DFT results

With PBEsol, we obtain for a Cl_Se center (4-fold site) in a sheet of ZrSe3 (site fraction 1/24) a calculated ε(lowest unoccupied) − ε(highest occupied) of 0.000 eV.
With PBEsol, we obtain for the anticotunnite Na2S (001) surface (t_film = 16.6 Å) a VBM depth below vacuum of 3.9 eV.
With r2SCAN, we obtain for L12 Fe3Ge an electronic DOS in a window of about ±0.2 eV centered on the Fermi energy of 0.406 states/eV per atom, a ⟨vF⟩ of 5.178 10⁵ m/s, a spin polarization P close to the Fermi level of 9.29 % and a largest single-site spin moment (m_max) of 2.708 μB. Experiment gives it an ordered moment of 2.2 μB (for Fe, by magnetisation measurements).
With PBE, we obtain for the D022 TiAl3 (100) surface (t_film = 5.8 Å) a mean distance to the closest neighbouring atom of 2.723 Å, a height difference between the highest and lowest nuclei in the film of 3.907 Å and a minimum nearest-neighbour distance of 2.683 Å.
With PBE, we obtain for Ga6AsN5 (P31m) (remark: doubtful: it includes the strain energy of another functional's geometry) a mixing energy relative to GaN and GaAs in the P63mc structure of 122.9 meV/atom.
Calculations on a 2D sheet of TaSn3Se8 (C2/m, #12) (2-layer-thick film) with rev-vdW-DF2 yield a work function Φ of 5.8 eV.
Calculations on a P_C center (4-fold site) in WSiC2 (P63mc, #186) (site fraction 1/16) with PET-OMat-S (machine-learned potential) yield a substitution energy E_sub of -0.5 eV.
With LDA, we obtain for the ordered CdSe0.2Te0.8 (010) surface (R3m, #160) (t_film = 9.1 Å) a CBM depth below vacuum of 4.2 eV.
Calculations on a sheet of BiSbSe3 with revTPSS (remark: doubtful) yield a VBM depth below vacuum of 5.7 eV.
With PBEsol, we obtain for a La_Th center in ThCu2Si2 (I4/mmm, #139) (site fraction 1/5) a substitution energy E_sub of -0.1 eV.
With PBE+D3(BJ), we obtain for ordered In0.5Ga0.5S (P63mc, #186) a calculated minimum direct band gap of 0.974 eV.
Calculations on a 2D sheet of Sb2S3 (R-3m, #166) (3-layer-thick film) with PBEsol+D3(BJ) yield a CBM depth below vacuum of 5.2 eV.